DFT results

Experiment gives O29W10 (P2/m) a = 12.08, b = 3.782, c = 23.62 Å (polycrystal, powder X-ray diffraction, on the paper's own axes). Within DFT-PBEsol, O29W10 (space group P2/m, No. 10) is found to have a lattice constant a of 12.071 Å, a lattice constant b of 3.782 Å, a lattice constant c of 23.650 Å and a cell angle β of 94.43 degrees.